Compound, Symmetry, System, experimental value, Theory, Remark, Result
Co4Zn, I4/m, magnetic configuration: parallel, -, GGA-PBEsol, -, maximum spin magnetic moment on a single atom 1.502 Bohr magnetons; mean density of states in a window of roughly ±0.4 eV centred on E_F 1.163 states/eV per atom; degree of spin polarisation around E_F -64.04 %
Mn8Se5Te3, Cm, -, -, PBEsol+DMFT, not the ground state, computed E_gap 0.00 eV
C8NbSi3W4, P3m1, -, -, MS-B86bl, -, formation enthalpy 0.39 eV per atom
C12Cl8N4S2, C2/m, under an applied pressure of 2 GPa, -, vdW-DF-C09, -, volume per atom 14.5 Å³ per atom
Ga3Ge2RuSc3, P-62m, -, -, r²SCAN, -, computed E_gap 0.00 eV
Fe2GeZr, Fm-3m, -, -, SevenNet-0 (machine-learned potential), -, formation enthalpy -0.35 eV per atom
L12 Fe3Ga, -, uniaxially strained by -2.25% along [111], -, WC, -, "m_L (most magnetic element) 0.074 Bohr magnetons; ΔE vs. the undeformed cell 6.743 meV/atom; σ (uniaxial, tension positive) -7.499 GPa"
W2Mo2CrN5, P3m1, P3m1 order with 9% unlike pairs, -, TM, -, mean density of states in a window of roughly ±0.4 eV centred on E_F 0.688 states/eV per atom
AgAlS2, P3m1, -, volume = 18.14 Å³/atom (diffraction), B3LYP, -, volume per atom 19.3 Å³ per atom
SrZrN2, I-42d, -, -, MACE-MPA-0 (machine-learned potential), -, volume per atom 17.8 Å³ per atom
Ta2W5, C2/m, "+3% equibiaxial strain in (001), other strain components zero", -, GGA-PBEsol, -, mean density of states in a window of roughly ±0.2 eV centred on E_F 0.425 states/eV per atom; ΔE vs. the undeformed cell 55.23 meV/atom; average in-plane stress (tensile positive) 17.22 GPa
NiOs2PdSn4Ta4, I-4, -, -, PET-OMat-S+D3(BJ) (machine-learned potential), -, volume per atom 19.3 Å³ per atom
Ni2NpSn2, I4/mmm, -, -, PET-OMat-S (machine-learned potential), -, formation enthalpy -0.09 eV per atom
Al2Cu2IrPt, Fmm2, -, -, HSE06, -, formation enthalpy -0.20 eV per atom
Co4Ni3Pt, Pmm2, ε_biax = +2% in the (010) plane, -, HSE06, -, computed E_gap 0.00 eV
Ba2Bi2Pb, Cmc21, -, -, r²SCAN, -, hole effective mass m_h* harmonically averaged over directions 0.247 mₑ
Ni, I4/mmm, -, "Ni (Fm-3m): volume = 10.94 Å³/atom (293 K, diffraction)", CHGNet 0.3.0 (machine-learned potential), -, volume per atom 10.9 Å³ per atom
AlCu2Ga4InLa2, Pmm2, ε_biax = -0.75% in the (100) plane, -, GGA-PBEsol, -, mean density of states in a window of roughly ±0.2 eV centred on E_F 0.279 states/eV per atom; ΔE vs. the undeformed cell 1.243 meV/atom; average in-plane stress (tensile positive) -1.348 GPa
Hg5S2Te4Zn, P3m1, -, -, GGA-PBEsol, -, lowest Γ-point phonon frequency excluding acoustic modes (imaginary reported as negative) 14.00 1/cm
C6H3Cl2NO2, P21/m, under an applied pressure of 4 GPa, -, r²SCAN+D3(BJ), without LO-TO splitting, highest Γ-point phonon frequency 3262 1/cm
F5K2Mn, P4/mmm, -, -, PET-OMat-S (machine-learned potential), not the ground state, volume per atom 18.3 Å³ per atom
TaWZr, Imma, -, -, r²SCAN, -, mean density of states in a window of roughly ±0.2 eV centred on E_F 1.155 states/eV per atom
Ag2NiGeSe4, I-4, spins ferromagnetic, -, OFR2, doubtful: it includes the strain energy of another functional's geometry, formation enthalpy -0.17 eV per atom
FeS, P-6m2, under an applied pressure of 12 GPa, -, GGA-PBEsol, not the ground state, volume strain ε_V -7.891 %
AlC2Nb4Ru, P-6m2, -, -, MS1, -, volume per atom 14.1 Å³ per atom
AsHfSbTi, P3m1, "P3m1-ordered, unlike-pair fraction 38%", -, r²SCAN, -, formation enthalpy -0.85 eV per atom
D0a Ni3Ta, -, uniaxially strained by +1% along [100], unstrained Ni3Ta (Pmmn): volume = 12.22 Å³/atom (diffraction), r²SCAN, -, volume per atom 12.1 Å³ per atom
monoclinic Gd2O3, -, -, "Gd2O3 (Ia-3): volume = 15.80 Å³/atom (293 K, diffraction)", MACE-MPA-0 (machine-learned potential), -, volume per atom 14.8 Å³ per atom
Mg4Nb2Se9, P63/m, -, -, r²SCANh, -, computed smallest valence-to-conduction band gap at the same k-point 1.931 eV
C3TaW2Zr, R3m, -, -, BLYP, -, mean density of states in a window of roughly ±0.2 eV centred on E_F 0.444 states/eV per atom
HgSe4Zn3, Fmm2, Aem2-type ordering, -, PBEsol+D3(BJ), doubtful: it includes the strain energy of another functional's geometry, energy relative to the Pmm2 ordering -2.190 meV/atom
Mg4SSe2Te, C2, -, -, DD-r²SCANH, -, median ħω of optical transitions 7.720 eV